Calculated properties

In experiments on NiP2 (C2/c), the band gap is 0.5 eV (monoclinic, polycrystal, thermal gap extrapolated to 0 K, resistivity vs temperature). According to DFT-r2SCAN, monoclinic nickel diphosphide in C2/c has a calculated direct gap Eg^dir of 0.55 eV. As measured, Fe2SiO4 (Pnma) has a volume of 10.96 Å³/atom (296 K, diffraction). At the vdW-DF2 level, fayalite (iron(II) orthosilicate) shows a volume per atom of 11.9 A^3/atom. According to rev-vdW-DF2, TlTaS3 in Pnma has a ΔEf of -0.86 eV atom⁻¹. Experiment gives GdN (Fm-3m) a volume of 15.62 Å³/atom (diffraction). According to r2SCAN+rVV10, GdN in Fm-3m has a volume per atom of 15.2 A^3/atom. At the MS2 level, cubic perovskite rubidium cobalt trifluoride shows a volume per atom of 14.0 A^3/atom. When GdMnO3 (Pnma) is measured, the volume is 11.59 Å³/atom (diffraction). At the vdW-DF2 level, gadolinium manganite in Pnma shows a volume per atom of 12.6 A^3/atom. At the HSE06 with spin-orbit coupling level, KCu4AsS4 in P21 (single point on the r2SCAN geometry) shows a calculated direct gap Eg^dir of 2.27 eV. As measured, La5Ge3 (P63/mcm) has a = 8.941, c = 6.878 Å. At the HSEsol level, La5Ge3 in P63/mcm shows a unit cell dimension a of 8.946 Å and a c-axis lattice parameter of 6.870 Å.